Compound  Space group  Case  Functional  Remark  Result  expt.
CoSc3N  Pm-3m  -  HSE06  without LO-TO splitting  top zone-centre optical mode 443 1/cm  -
rhombohedral strontium lanthanum titanium oxide (SrLa2TiO6)  R-3  at the lattice parameters of CaLa2TiO6  r²SCANh  -  calculated energy gap 4.74 eV  -
chalcopyrite CuBS2  -  [110] axis strained uniaxially by -1%  PBEsol  -  energy difference ΔE with respect to the unstrained lattice 0.845 meV per atom; uniaxial stress σ (positive in tension) -1.980 GPa  -
tetragonal Ag-Ni compound AgNi7  P4/mmm  -  SevenNet-l3i5 (machine-learned potential)  -  formation energy per atom 0.09 eV per atom  -
cubic Zr-Mo-Pt compound Zr2MoPt  Fm-3m  -  r2SCAN  -  ρ 10.75 g/cm³; mean nearest-neighbour distance 2.875 angstrom; lattice parameter a 6.639 angstrom; mean bond length between the Zr site and its 8 nearest neighbours 2.875 angstrom  -
orthorhombic yttrium germanide (YGe3)  Cmcm  -  HSE03  -  average volume per atom 20.6 Å^3/atom  -
monoclinic Sc3SeS  P2/m  -  r2SCAN  -  frequency of the lowest Γ-point optical mode (negative values denote imaginary frequencies) 112.4 1/cm  -
KGeSb  P63mc  -  MACE-MPA-0 (machine-learned potential)  -  frequency of the lowest Γ-point optical mode (negative values denote imaginary frequencies) 34.71 1/cm  -
hexagonal MgBaOPo  P63mc  (0001)-plane biaxial strain: +2%  HSE06  without LO-TO splitting  top zone-centre optical mode 636 1/cm  -
tetragonal Pt-Pd-Cu compound PtPd2Cu  P4/mmm  -  HSEsol  -  calculated energy gap 0.00 eV  -
tetragonal Ti-Mo-Al compound Ti2MoAl  P42/mmc  -  HSEsol  -  calculated energy gap 0.00 eV  -
LaHf2Al4  I4/mmm  on the lattice of LaNb2Al4  OFR2  -  N(E) within ~0.2 eV of EF 0.888 states/eV per atom  -
cubic Nb-Mo compound NbMo  Fd-3m  at the lattice parameters of VMo  PBEsol  -  N(E) within ~0.2 eV of EF 0.561 states/eV per atom; average Fermi velocity 9.028 10⁵ m/s; ħω_p (directional average) 9.883 eV; direction-averaged ρλ 5.167 10⁻¹⁶ Ω m²  -
NaSr2AcTe2Se2  P2/m  +1% uniaxial strain along [010]  PBEsol  doubtful  orientationally averaged electronic relative permittivity εr,∞ 6.115; n∞ (orientational average) 2.473  -
cubic palladium copper antimonide (PdCu4Sb)  F-43m  sheared by +3.38% between the [001] and [110] axes  HSE06  -  N(E) within ~0.2 eV of EF 0.347 states/eV per atom; energy difference ΔE with respect to the unstrained lattice 2.438 meV per atom; σ_shear 1.657 GPa  -
MgCd  P4/mmm  -  TM  -  average volume per atom 20.4 Å^3/atom  MgCd (Pmma): volume = 21.31 Å³/atom (diffraction)